{"compound": "Ag5SbPON", "space_group": "P21, monoclinic", "method": "r2SCAN+rVV10", "volume per atom [Å^3/atom]": 16.7}
{"compound": "MoNSeO7", "space_group": "P21, monoclinic", "method": "r2SCAN+rVV10", "volume per atom [Å^3/atom]": 13.2}
{"compound": "Sb4S3", "space_group": "R-3m, rhombohedral", "method": "r2SCAN+rVV10", "volume per atom [Å^3/atom]": 26.4}
{"compound": "MgZn2GaN3 (magnesium zinc gallium nitride)", "space_group": "Cm, monoclinic", "method": "DFT (r2SCAN)", "volume per atom [Å^3/atom]": 11.7}
{"compound": "SnNbSe4", "space_group": "C2/m", "method": "r2SCAN+rVV10", "volume per atom [Å^3/atom]": 22.9}
{"compound": "BaFeTe3 (barium iron telluride)", "space_group": "P-1, triclinic", "method": "DFT (r2SCAN)", "volume per atom [Å^3/atom]": 36.1}
{"compound": "CeSc(BH4)6", "space_group": "Fm-3", "method": "r2SCANh", "volume per atom [Å^3/atom]": 10.3}
{"compound": "CuCo2Se3 (copper cobalt selenide)", "space_group": "R3m, rhombohedral", "method": "r2SCAN+rVV10", "volume per atom [Å^3/atom]": 16.8}
{"compound": "InCrO2 (indium chromium oxide)", "space_group": "R-3m, rhombohedral", "method": "r2SCAN+U", "volume per atom [Å^3/atom]": 12.6}
{"compound": "4H-BaRhO3", "space_group": "P63/mmc", "method": "DFT (PBEsol)", "volume per atom [Å^3/atom]": 13.4, "expt.": "volume 13.78 Å³/atom (diffraction)"}
{"compound": "NiCoScF7 (nickel cobalt scandium fluoride)", "space_group": "Cc, monoclinic", "method": "r2SCAN+U+rVV10", "volume per atom [Å^3/atom]": 11.9}
{"compound": "Sr4Y2(Se2)(P2Se6)Se4", "space_group": "P21", "method": "DFT (r2SCAN)", "volume per atom [Å^3/atom]": 30.5}
{"compound": "InRhO2(OH)2", "space_group": "Pm", "method": "r2SCAN+rVV10", "volume per atom [Å^3/atom]": 9.0}
{"compound": "Bi2WTe5 (bismuth tungsten telluride)", "space_group": "P1, triclinic", "method": "r2SCAN+rVV10", "volume per atom [Å^3/atom]": 32.0}
{"compound": "NiAs2S4", "space_group": "P21/c", "method": "r2SCAN+rVV10", "volume per atom [Å^3/atom]": 20.1}
{"compound": "SrGeO2", "space_group": "Cmcm, orthorhombic", "method": "DFT (r2SCAN)", "volume per atom [Å^3/atom]": 21.3}
{"compound": "B2S3", "space_group": "R3, rhombohedral", "method": "DFT (r2SCAN)", "volume per atom [Å^3/atom]": 52.9, "expt.": "B2S3 (P21/c): volume 20.04 Å³/atom (diffraction)"}
{"compound": "ordered Mg0.75Zn0.25O", "space_group": "I4/mmm, tetragonal", "method": "DFT (r2SCAN)", "volume per atom [Å^3/atom]": 9.4}
{"compound": "Cu2ThO4 (copper thorium oxide)", "space_group": "I41/a, tetragonal", "method": "r2SCAN+U", "volume per atom [Å^3/atom]": 11.9}
{"compound": "Ti2OSe2", "space_group": "I4/mmm, tetragonal", "method": "HSE06+D3", "volume per atom [Å^3/atom]": 17.7}
{"compound": "Zn3AlAs3 (zinc aluminum arsenide)", "space_group": "P3m1, trigonal", "method": "r2SCAN+rVV10", "volume per atom [Å^3/atom]": 20.7}
{"compound": "ZnPdF6 (zinc palladium fluoride)", "space_group": "R-3, rhombohedral", "method": "DFT (r2SCAN)", "volume per atom [Å^3/atom]": 12.1, "expt.": "volume 12.10 Å³/atom (diffraction)"}
{"compound": "GeSb2Se7", "space_group": "P1, triclinic", "method": "r2SCAN+rVV10", "volume per atom [Å^3/atom]": 27.6}
{"compound": "ScAlZrSe5 (scandium aluminum zirconium selenide)", "space_group": "C2/m, monoclinic", "method": "r2SCAN+rVV10", "volume per atom [Å^3/atom]": 25.7}